Simulation summary

* tetragonal WReS6 in P4/m: MACE-MPA-0 (machine-learned potential) cell volume per atom 21.2 A^3/atom
* LiNbO2 in P63/mmc, +0.5% biaxial strain in the (0001) plane: MACE-MPA-0 (machine-learned potential) frequency of the lowest Γ-point optical mode (negative values denote imaginary frequencies) 62.21 1/cm
* hexagonal hafnium(IV) carbide in P63mc, (0001) biaxial strain, ε = -1%: DFT (PBE) (remark: doubtful) average high-frequency dielectric constant 13.90
* rhombohedral ScBi2SbTe6 in R3m: PBE+D3(BJ) cell volume per atom 31.9 A^3/atom
* bismuth sulphide, two-dimensional crystal, uniaxial strain ε_xx = +1.5%, x ∥ shortest lattice vector: PBE+D3 calculated bandgap energy 1.03 eV
* orthorhombic Ru5CoSi2Ge in Amm2: PET-OMat-S (machine-learned potential) ΔE_f -0.20 eV per atom
* Hf4PtS8TeSe, two-dimensional crystal, both in-plane lattice constants changed by +1.5%: DFT (PBE) E_vac − E_CBM 5.00 eV
* monoclinic lithium metaborate in P21/c, under biaxial strain of -1.5% in the (001) plane, other dimensions fixed: DFT (r2SCAN) calculated smallest direct gap 6.400 eV [experimental value: unstrained LiBO2 (P21/c): optical gap 7.56 eV (vacuum-UV transmission cutoff)]
* orthorhombic Na2FeO3 in Cmc21: revTPSS magnetic moment per atom 0.00 Bohr magnetons per atom
* NaI in Fm-3m, +0.8% biaxial strain in the (110) plane: PW91 cell volume per atom 35.1 A^3/atom [experimental value: unstrained NaI (Fm-3m): volume 33.90 Å³/atom (diffraction)]
* Ti3Mn3InSb in Amm2, +0.8% biaxial strain in the (001) plane: DFT (PBEsol) (remark: doubtful) lattice constant a 4.484 Å, cell length b 6.211 Å, lattice constant c 8.941 Å, calculated density 7.270 g cm⁻³, avg. NN distance r_NN 2.530 Å, d_min(Ti–first shell) 2.420 Å
* cubic titanium orthosilicate in F-43m: DFT (PBEsol) frequency of the lowest Γ-point optical mode (negative values denote imaginary frequencies) 18.81 1/cm